Calculated properties

Crystal  Space group  System  Functional  Theoretical band gap [eV]  experiment
SnPb4Se4Te  R3m  -  optPBE-vdW  0.4  SnPb4Se4Te (alloy, Fm-3m): band gap = 0.14 eV (300 K, handbook value)
tungsten disulfide (WS₂)  P6̄m2, hexagonal  -  HSE06+D3  1.8  WS2 (P-6m2): optical gap = 2.01 eV (film, 1 layer, A exciton absorption peak)
Rb2NiF4  I4/mmm  spins up-up-down  WC  0.6  -
AuAsSe  P2₁/m, monoclinic  at 3 GPa  mBEEF  0.0  -